Calculated properties

ordered Ga$_{0.5}$Al$_{0.5}$N (I-42d) by BLYP (remark: doubtful: it includes the strain energy of another functional's geometry) -> energy relative to the P-4m2 structure -2.91 meV/atom
hexagonal MnCoGe (P6$_{3}$/mmc) by HSE06 -> density of states within about 0.2 eV of the Fermi level 0.309 states/eV per atom, spin polarisation near the Fermi level -20.70 %, largest spin moment on one atom 3.973 μB [experimental value: ordered moment = 2.4 μB (hexagonal Ni2In-type, for Mn, NMR)]
Ga$_{2}$Al$_{3}$N$_{3}$P$_{2}$ (R3m), at 7.5 GPa by r2SCAN+SOC -> density of states within about 0.2 eV of the Fermi level 0.072 states/eV per atom
BaSr$_{2}$CdTe$_{4}$ (P2/m) by r²SCAN -> volume 37.2 Å³ per atom
Bi2O2Se (I4/mmm), +2% biaxial strain in the (100) plane by HISS -> volume 18.6 Å³ per atom [experimental value: unstrained Bi2O2Se (I4/mmm): volume = 18.49 Å³/atom (diffraction)]
ZrHfGeS$_{6}$ (P3m1) by LDA -> formation energy -1.25 eV per atom
Sc$_{2}$ZnGeO$_{6}$ (R3) by PBEsol -> volume 10.7 Å³ per atom
Ba2BiNbO6 (R-3), -1% biaxial strain in the (0001) plane by HISS -> theoretical band gap 3.62 eV [experimental value: Ba2BiNbO6 (double perovskite, R-3): band gap = 2.8 eV (film, 300 K, UV-vis-NIR absorption)]